Calculated properties

We ran PBEsol on BP in P6_3/mmc, No. 194 and found that its near-Fermi-level density of states (DOS, window half-width ≈ 0.2 eV) is 0.268 states/eV per atom, its mean Fermi speed is 10.49 10⁵ m/s and its energy relative to zinc blende is 1115 meV per atom.

When PtGe2 in Pnnm (+3% shear strain between [010] and [100]) is calculated with PBE, the near-Fermi-level density of states (DOS, window half-width ≈ 0.2 eV) is 0.368 states/eV per atom, the E_strain is 3.953 meV per atom and the shear stress σs is 2.265 GPa.

We ran PBE on MoZrN2 in P-3m1, No. 164 (with the lattice vectors of TiMoN2) and found that its near-Fermi-level density of states (DOS, window half-width ≈ 0.2 eV) is 0.298 states/eV per atom and its mean Fermi speed is 3.905 10⁵ m/s.

We ran PBEsol on InNi2Zr2 in P4/mbm, No. 127 and found that its near-Fermi-level density of states (DOS, window half-width ≈ 0.2 eV) is 0.656 states/eV per atom.

In experiments on NbSi2 (P6422), the shear modulus is 153.2 GPa (single crystal, resonant ultrasound spectroscopy), the Young's modulus is 362.8 GPa (single crystal, resonant ultrasound spectroscopy), the C11 is 380.2 GPa (single crystal, resonant ultrasound spectroscopy), the C12 is 75.9 GPa (single crystal, resonant ultrasound spectroscopy) and the C13 is 88.3 GPa (single crystal, resonant ultrasound spectroscopy). When C40 NbSi2 in P6_422, No. 181 is calculated with PBE, the near-Fermi-level density of states (DOS, window half-width ≈ 0.2 eV) is 0.391 states/eV per atom, the Voigt–Reuss–Hill shear modulus is 141.3 GPa, the Hill-averaged Young's modulus is 334.1 GPa, the elastic modulus C11 is 348.0 GPa, the elastic modulus C12 is 69.39 GPa and the elastic modulus C13 is 77.91 GPa.

We ran PBEsol on Si5CGe4 in R3m, No. 160 (+2% uniaxial deformation along [1-100]) and found that its near-Fermi-level density of states (DOS, window half-width ≈ 0.2 eV) is 0.078 states/eV per atom, its E_strain is 2.805 meV per atom and its tension-positive uniaxial stress is 2.295 GPa.

We ran PBEsol on Cr3Si-type V3Ge (-3% biaxial strain parallel to (001)) and found that its near-Fermi-level density of states (DOS, window half-width ≈ 0.2 eV) is 1.140 states/eV per atom and its average in-plane normal stress (+ tensile, − compressive) is -10.38 GPa.

When Mn2SeTe in P3m1 is calculated with LDA (remark: not the ground state; doubtful), the near-Fermi-level density of states (DOS, window half-width ≈ 0.2 eV) is 0.486 states/eV per atom and the spin polarization ratio near the Fermi energy is -47.33 %.

Experimentally, La (P63/mmc) has a shear modulus of 15 GPa (298 K) and a Young's modulus of 38 GPa (dhcp). When dhcp La (starting from the P63/mmc structure) is calculated with r²SCAN, the near-Fermi-level density of states (DOS, window half-width ≈ 0.2 eV) is 1.514 states/eV per atom, the Voigt–Reuss–Hill shear modulus is 13.90 GPa, the Hill-averaged Young's modulus is 34.83 GPa, the elastic modulus C11 is 43.98 GPa, the elastic modulus C12 is 18.06 GPa and the elastic modulus C13 is 9.27 GPa.

When unstrained Ni3Co (Fm-3m) is measured, the ordered moment is 1.9 μB (for Co, neutron diffraction). We ran PBEsol on Ni3Co in Cmmm, No. 65 (-1% biaxial strain parallel to (001)) and found that its near-Fermi-level density of states (DOS, window half-width ≈ 0.2 eV) is 1.335 states/eV per atom, its mean Fermi speed is 2.531 10⁵ m/s, its spin polarization ratio near the Fermi energy is -77.46 %, its largest local magnetic moment (spin contribution) is 1.741 μ_B, its E_strain is 3.414 meV per atom and its average in-plane normal stress (+ tensile, − compressive) is -4.802 GPa.

When MoVN2 in P-6m2, No. 187 is calculated with PBE, the near-Fermi-level density of states (DOS, window half-width ≈ 0.2 eV) is 0.625 states/eV per atom.

We ran LDA (VWN) on YHg in Pm-3m (+2% biaxial strain in the (001) plane, other dimensions held) and found that its near-Fermi-level density of states (DOS, window half-width ≈ 0.2 eV) is 1.183 states/eV per atom and its mean Fermi speed is 3.173 10⁵ m/s.

When Tl in Im-3m, No. 229 is calculated with PBEsol, the near-Fermi-level density of states (DOS, window half-width ≈ 0.2 eV) is 0.446 states/eV per atom, the mean Fermi speed is 12.87 10⁵ m/s, the directionally averaged bare plasma frequency is 8.704 eV, the product of resistivity and electron mean free path, averaged over directions is 9.078 10⁻¹⁶ Ω m² and the ΔE vs. HCP is 5.03 meV per atom.

When Ti2Mo2VN5 in I4mm is calculated with PBEsol, the near-Fermi-level density of states (DOS, window half-width ≈ 0.2 eV) is 0.492 states/eV per atom.

We ran r2SCAN+rVV10 on SnPdAuIn in F-43m, No. 216 and found that its near-Fermi-level density of states (DOS, window half-width ≈ 0.2 eV) is 0.508 states/eV per atom and its mean Fermi speed is 7.624 10⁵ m/s.

We ran r²SCAN on cubic perovskite RuBaO3 in Pm-3m, No. 221 (+2% uniaxial deformation along [111]) (remark: doubtful) and found that its near-Fermi-level density of states (DOS, window half-width ≈ 0.2 eV) is 0.245 states/eV per atom and its largest local magnetic moment (spin contribution) is 1.605 μ_B.